Computed values

HSE06 hybrid DFT gives Tl2BiScS4 in P2/m a calculated minimum direct energy gap of 1.68 eV, a calculated band gap including spin-orbit coupling of 0.69 eV and a calculated smallest direct gap including spin–orbit coupling (SOC) of 1.16 eV.
HSE06 hybrid DFT predicts that monoclinic KBiSnS3 in P2_1/m, no. 11 has a calculated minimum direct energy gap of 2.12 eV, a calculated band gap including spin-orbit coupling of 1.51 eV and a calculated smallest direct gap including spin–orbit coupling (SOC) of 1.70 eV.
HSE06 hybrid DFT predicts that monoclinic Ti2O3 in C2/m, no. 12 has a calculated minimum direct energy gap of 1.93 eV.
HSE06 hybrid DFT predicts that CsKNaBi in P-3m1 has a calculated minimum direct energy gap of 0.54 eV and a calculated band gap including spin-orbit coupling of 0.00 eV.
r²SCAN+rVV10 gives trigonal KErSnI6 in P312, no. 149 (remark: 4f levels left out) a calculated minimum direct energy gap of 3.19 eV, a calculated band gap including spin-orbit coupling of 2.91 eV and a calculated smallest direct gap including spin–orbit coupling (SOC) of 2.91 eV.
HSE06 hybrid DFT predicts that monoclinic Tl3YNp2Te6 in C2/m, no. 12 has a calculated minimum direct energy gap of 1.71 eV.
HSE06 hybrid DFT gives SrAg2PuF8 in Pmmm a calculated minimum direct energy gap of 2.33 eV.
HSE06 hybrid DFT gives monoclinic ordered Rb1.5Li0.5PuS3 in C2/m, no. 12 a calculated minimum direct energy gap of 1.77 eV.
HSE06 hybrid DFT gives triclinic V4(P4O13)(PO4)(P2O7) in P-1, no. 2 a calculated minimum direct energy gap of 1.51 eV.
HSE06 hybrid DFT predicts that NpI2Br2 in P2/m has a calculated minimum direct energy gap of 1.72 eV.
HSE06 hybrid DFT gives Cu2GaF6 in Pnnm a calculated minimum direct energy gap of 0.51 eV.
HSE06 hybrid DFT predicts that monoclinic HfSi2O6 in C2/c, no. 15 has a calculated minimum direct energy gap of 7.52 eV, a calculated band gap including spin-orbit coupling of 7.43 eV and a calculated smallest direct gap including spin–orbit coupling (SOC) of 7.52 eV.
HSE06 hybrid DFT gives monoclinic YbNbO4 a calculated minimum direct energy gap of 4.53 eV. Experimentally, it has an optical gap of 4.9 eV (from a fit with excitons, not a Tauc plot, at room temperature, by diffuse reflectance, on a powder).
HSE06 hybrid DFT predicts that orthorhombic BaZn2As2 in Fddd, no. 70 has a calculated minimum direct energy gap of 0.72 eV and a calculated band gap including spin-orbit coupling of 0.66 eV. As measured, BaZn2As2 (tetragonal ThCr2Si2-type (beta), I4/mmm) has a band gap of 0.23 eV (ceramic, four-probe dc conductivity).
HSE06 hybrid DFT predicts that Ca3Dy2UN6 in C2/m (remark: 4f levels left out) has a calculated minimum direct energy gap of 2.76 eV, a calculated band gap including spin-orbit coupling of 2.54 eV and a calculated smallest direct gap including spin–orbit coupling (SOC) of 2.59 eV.
HSE06 hybrid DFT predicts that rhombohedral CaY2HfO6 in R3, no. 146 has a calculated minimum direct energy gap of 6.37 eV, a calculated band gap including spin-orbit coupling of 6.26 eV and a calculated smallest direct gap including spin–orbit coupling (SOC) of 6.36 eV.